C4H12Cl4S2Zr (Cc): theory against experiment

Volume: calculated: r2SCAN+rVV10 14.06 Å³/atom | measured: 14.42 Å³/atom (120 K, diffraction)